C6H4N2S2 (P212121): theory against experiment

Volume. Calculations give 11.97 Å³/atom with r2SCAN+rVV10. In the lab it is 12.85 Å³/atom (293 K, diffraction).